DFT results

1. PbFCl-type yttrium oxychloride, in the unit cell of PrOCl: PBEsol shear modulus (Hill average) 15.87 GPa, Young's modulus (Hill average) 40.71 GPa, elastic constant C11 130.8 GPa, elastic constant C12 29.17 GPa, elastic constant C13 39.16 GPa
2. rhombohedral Al2 As1 P1 (space group No. 160): PBEsol shear modulus (Hill average) 42.51 GPa, Young's modulus (Hill average) 108.2 GPa, elastic constant C11 144.2 GPa, elastic constant C12 51.19 GPa, elastic constant C13 42.19 GPa
3. monoclinic C1 Hf1 Mo1 N1 (space group No. 6): PET-OMat-S (machine-learned potential) shear modulus (Hill average) 128.0 GPa, Young's modulus (Hill average) 328.9 GPa
4. cubic Ba2 O6 Ru1 Ti1 (space group No. 225): SevenNet-0 (machine-learned potential) shear modulus (Hill average) 72.06 GPa, Young's modulus (Hill average) 186.5 GPa, Poisson's ratio (Hill average) 0.294, longitudinal speed of sound in a polycrystal 6.160 km/s, transverse speed of sound in a polycrystal 3.326 km/s, elastic Debye temperature 467.1 K
5. CoPdNi (space group P3m1): SevenNet-0 (machine-learned potential) shear modulus (Hill average) 58.95 GPa, Young's modulus (Hill average) 161.2 GPa, elastic constant C11 308.7 GPa, elastic constant C12 162.6 GPa, elastic constant C13 128.8 GPa, elastic constant C33 363.8 GPa
6. orthorhombic Hf1 Ta1 (space group No. 65), in the unit cell of TiTa: PET-OMAD-S (machine-learned potential) shear modulus (Hill average) 35.53 GPa, Young's modulus (Hill average) 100.9 GPa, Poisson's ratio (Hill average) 0.420, longitudinal speed of sound in a polycrystal 3.825 km/s, transverse speed of sound in a polycrystal 1.422 km/s, elastic Debye temperature 186.9 K [experiment: unstrained Hf1 Ta1 (alloy, Im-3m): Debye temperature 151.6 K (calorimetric, low-temperature specific heat)]
7. tetragonal germanium (space group No. 139): LDA shear modulus (Hill average) 37.33 GPa, Young's modulus (Hill average) 94.48 GPa, elastic constant C11 109.7 GPa, elastic constant C12 46.61 GPa, elastic constant C13 38.21 GPa, elastic constant C33 140.2 GPa [experiment: Ge (Fd-3m): shear modulus 54.5 GPa (isotropic aggregate from single-crystal elastic data), Young's modulus 132 GPa]
8. rhombohedral Al2 Ga2 In1 Sb5 (space group No. 160): PET-OMat-S (machine-learned potential) shear modulus (Hill average) 24.77 GPa, Young's modulus (Hill average) 62.23 GPa, elastic constant C11 79.13 GPa, elastic constant C12 26.01 GPa, elastic constant C13 21.06 GPa, elastic constant C33 88.59 GPa
9. orthorhombic Ge2 Pd1 Pt5 Si1 (space group No. 38): MACE-MPA-0 (machine-learned potential) shear modulus (Hill average) 36.87 GPa, Young's modulus (Hill average) 104.1 GPa
10. cubic zirconium silicate (space group No. 216): PET-MAD-S 1.6 (machine-learned potential) shear modulus (Hill average) 17.92 GPa, Young's modulus (Hill average) 50.88 GPa, elastic constant C11 120.9 GPa, elastic constant C12 97.44 GPa, elastic constant C44 23.84 GPa [experiment: ZrSiO4 (zircon, I41/amd): shear modulus 98.5 GPa (293 K, resonant ultrasound spectroscopy), Young's modulus 210 GPa]
11. rhombohedral sodium yttrium fluoride (space group No. 166): SevenNet-0 (machine-learned potential) shear modulus (Hill average) 28.47 GPa, Young's modulus (Hill average) 71.89 GPa, elastic constant C11 120.5 GPa, elastic constant C12 45.39 GPa, elastic constant C13 24.26 GPa, elastic constant C33 60.11 GPa
12. monoclinic Pt1 Si4 Ti3 (space group No. 6): PET-OMAD-S (machine-learned potential) shear modulus (Hill average) 53.76 GPa, Young's modulus (Hill average) 144.1 GPa
13. KTaO3 (space group Pm-3m): PBEsol shear modulus (Hill average) 128.9 GPa, Young's modulus (Hill average) 319.4 GPa, Poisson's ratio (Hill average) 0.239, longitudinal speed of sound in a polycrystal 7.324 km/s, transverse speed of sound in a polycrystal 4.290 km/s, elastic Debye temperature 606.8 K [experiment: shear modulus 124 GPa, Young's modulus 316 GPa, Poisson's ratio 0.27, Debye temperature 594 K (cubic perovskite, from elastic constants, low-temperature limit)]
14. trigonal C2 Si1 Ta1 (space group No. 156): PET-OMAD-S (machine-learned potential) shear modulus (Hill average) 87.88 GPa, Young's modulus (Hill average) 231.3 GPa, elastic constant C11 356.1 GPa, elastic constant C12 116.3 GPa, elastic constant C13 135.7 GPa, elastic constant C33 401.1 GPa
15. tetragonal lanthanum oxychloride (space group No. 129): PET-OMat-S (machine-learned potential) shear modulus (Hill average) 31.68 GPa, Young's modulus (Hill average) 82.20 GPa, elastic constant C11 128.1 GPa, elastic constant C12 46.79 GPa, elastic constant C13 48.73 GPa, elastic constant C33 79.61 GPa
16. trigonal zinc silicon nitride (space group No. 156): SevenNet-l3i5 (machine-learned potential) shear modulus (Hill average) 79.76 GPa, Young's modulus (Hill average) 208.5 GPa, elastic constant C11 295.8 GPa, elastic constant C12 141.2 GPa, elastic constant C13 101.0 GPa, elastic constant C33 341.8 GPa
17. rock-salt CdS (space group Fm-3m): LDA (remark: doubtful) shear modulus (Hill average) 38.84 GPa, Young's modulus (Hill average) 102.2 GPa, Poisson's ratio (Hill average) 0.316, longitudinal speed of sound in a polycrystal 4.800 km/s, transverse speed of sound in a polycrystal 2.490 km/s, elastic Debye temperature 310.1 K [experiment: CdS (P63mc): Young's modulus 45 GPa, Poisson's ratio 0.38; CdS (hexagonal, P63mc): shear modulus 15 GPa (293 K, polycrystal average from single-crystal data); CdS (hexagonal, class 6mm, P63mc): transverse speed of sound 1800 m/s (piezoelectrically stiffened shear mode v4D); CdS (wurtzite, P63mc): longitudinal speed of sound 4.24 km/s, Debye temperature 219 K (0 K)]
18. cubic germanium telluride (space group No. 225): rVV10 shear modulus (Hill average) 37.86 GPa, Young's modulus (Hill average) 89.51 GPa, energy relative to the R3m structure 25.86 meV/atom, Poisson's ratio (Hill average) 0.182, longitudinal speed of sound in a polycrystal 4.071 km/s [experiment: GeTe (R3m): shear modulus 20 GPa (resonant ultrasound spectroscopy at room temperature), Poisson's ratio 0.27 (resonant ultrasound spectroscopy at room temperature), longitudinal speed of sound 3.3 km/s (polycrystal, resonant ultrasound spectroscopy); GeTe (rhombohedral, R3m): Young's modulus 58.5 GPa (ceramic, 300 K, derived from ultrasonic sound velocities)]
19. rhombohedral N8 Si3 Zr3 (space group No. 146): SevenNet-l3i5 (machine-learned potential) shear modulus (Hill average) 71.69 GPa, Young's modulus (Hill average) 186.2 GPa, elastic constant C11 248.4 GPa, elastic constant C12 103.2 GPa, elastic constant C13 87.79 GPa, elastic constant C33 339.4 GPa
20. rhombohedral S2 Se4 Sn3 (space group No. 146): PET-MAD-S 1.6+D3(BJ) (machine-learned potential) shear modulus (Hill average) 20.00 GPa, Young's modulus (Hill average) 50.97 GPa, elastic constant C11 112.8 GPa, elastic constant C12 40.89 GPa, elastic constant C13 14.76 GPa, elastic constant C33 35.76 GPa
21. NaSr2SiCl (space group P4mm): PET-MAD-S 1.6 (machine-learned potential) shear modulus (Hill average) 10.48 GPa, Young's modulus (Hill average) 26.29 GPa, elastic constant C11 59.44 GPa, elastic constant C12 5.19 GPa, elastic constant C13 1.83 GPa, elastic constant C33 31.89 GPa
22. trigonal Mg1 O3 Zn2 (space group No. 156): MACE-MPA-0 (machine-learned potential) shear modulus (Hill average) 44.32 GPa, Young's modulus (Hill average) 118.9 GPa, elastic constant C11 203.6 GPa, elastic constant C12 95.47 GPa, elastic constant C13 78.76 GPa, elastic constant C33 214.4 GPa
23. PbTiCSn (space group P3m1): PET-OMat-S (machine-learned potential) shear modulus (Hill average) 28.46 GPa, Young's modulus (Hill average) 74.48 GPa, elastic constant C11 107.5 GPa, elastic constant C12 43.60 GPa, elastic constant C13 39.95 GPa, elastic constant C33 121.8 GPa
24. cubic Al4 As3 Sb1 (space group No. 215), in the unit cell of Ga4SbAs3: GFN1-xTB (tight binding) shear modulus (Hill average) 21.91 GPa, Young's modulus (Hill average) 54.74 GPa, elastic constant C11 57.66 GPa, elastic constant C12 25.76 GPa, elastic constant C44 27.10 GPa, Poisson's ratio (Hill average) 0.249